Calculated properties

Sc2FeAu [P4/mmm], neutral Fe vacancy, 32-atom cell, from the pure elements by MACE-MPA-0 (machine-learned potential) -> E_form 0.7 eV
MgGaAlSe2STe [P1] by rev-vdW-DF2 (remark: doubtful) -> harmonic mean of the directional hole effective masses 1.098 m_e
Ti4MoIr3 [I4/mmm] by DFT (PBEsol) -> lowest zone-center optical phonon frequency (negative if imaginary) 100.8 1/cm
Ti2Ga [I4/mmm], neutral Ga antisite on the Ti site (Ga_Ti), calculated in a cell of 27 atoms by DFT (r2SCAN) -> DOS within ~0.4 eV of E_F 0.655 states/eV per atom
fergusonite lutetium orthoniobate by HISS -> theoretical maximum bandgap in the neighbourhood of the Fermi energy 6.069 eV, theoretical HOMO-LUMO energy gap ΔE_HL 6.069 eV
BaMoO4 (barium molybdate(VI)) [P21/m] by PET-MAD-S 1.6 (machine-learned potential) -> average volume per atom 17 Å³/atom; vs experiment: BaMoO4 (I41/a): volume 16.67 Å³/atom (298 K, diffraction)
ordered Cs0.5Rb0.5TlI2 [P2/m], Tl-site Hg (Hg_Tl) (site 1 of 2), 1 out of 8 by hybrid DFT (HSE06) -> unit-cell parameter a 9.031 Å, b-axis lattice constant 5.188 Å, unit cell dimension c 8.988 Å, average distance from the impurity site to the 6 nearest atoms 3.493 Å, ΔV/V (per-atom volumes) -1.037 %
ordered WSe0.5Te1.5 [Pm], two-dimensional structure, 2 layers thick by r2SCAN+D3(BJ) -> DOS within ~0.2 eV of E_F 0.163 states/eV per atom